1. intermetallic MnNiAl2 [P4/mmm, #123]: HSE electronic DOS in a window of about ±0.2 eV centered on the Fermi energy 0.276 states/eV per atom, spin polarisation of the electronic states near the Fermi level -19.42 %, largest on-site spin moment 3.826 μB
2. Ta2MoSe4Te2 [P3m1, #156], +4.5% biaxial strain in (0001), no Poisson relaxation: MVS electronic DOS in a window of about ±0.2 eV centered on the Fermi energy 0.685 states/eV per atom
3. V8O15 (vanadium oxide) [P-1, #2], uniaxial strain ∥ [010]: +1.5%: GGA-PBEsol calculated bandgap energy 0.00 eV
4. InBr [Cmcm], -4.5% biaxial strain in the (010) plane: AM05 E(ε) − E(0) 15.86 meV/atom, average in-plane stress (tensile positive) -1.815 GPa
5. nickel monosilicide [Pmmn, #59]: HSEsol electronic DOS in a window of about ±0.2 eV centered on the Fermi energy 0.188 states/eV per atom, ⟨v_F⟩ 8.351 10⁵ m/s
6. Au2SnSb (gold tin antimonide) [Imma, #74]: r²SCAN ΔE_f -0.06 eV/atom
7. L12 VRh3, +0.8% (001) biaxial strain: HSE calculated bandgap energy 0.00 eV
8. Sr3Ga2O6 (strontium gallium oxide) [R-3c, #167]: LDA calculated bandgap energy 2.37 eV
9. TaHf7N4 [P3m1]: HSE12s electronic DOS in a window of about ±0.4 eV centered on the Fermi energy 0.436 states/eV per atom
10. Nb2Sn3Te10 (niobium tin telluride) [C2/m, #12]: optB88-vdW electronic DOS in a window of about ±0.4 eV centered on the Fermi energy 0.531 states/eV per atom
11. Rb2MgIBr3 [Immm, #71], 1.5 GPa: MGGAC median photon energy of the optical transitions 9.781 eV
12. intermetallic Li2RhGa [F-43m, #216]: r²SCAN volume 13.2 A^3/atom [expt.: volume = 13.72 Å³/atom (diffraction)]
13. Sr2UCdO6 (strontium uranium cadmium oxide) [Fm-3m, #225]: HSE volume 15.5 A^3/atom
14. intermetallic CrPt9Au2 [P4/mmm, #123]: r²SCAN electronic DOS in a window of about ±0.4 eV centered on the Fermi energy 1.033 states/eV per atom, spin polarisation of the electronic states near the Fermi level 18.25 %, largest on-site spin moment 3.063 μB
15. BaLuTe2Br [P4/mmm, #123]: DD-PBE0 calculated bandgap energy 1.44 eV
16. Sr2RhNiSi2 (strontium rhodium nickel silicide) [P-4m2, #115]: SevenNet-l3i5 (machine-learned potential) ΔE_f -0.66 eV/atom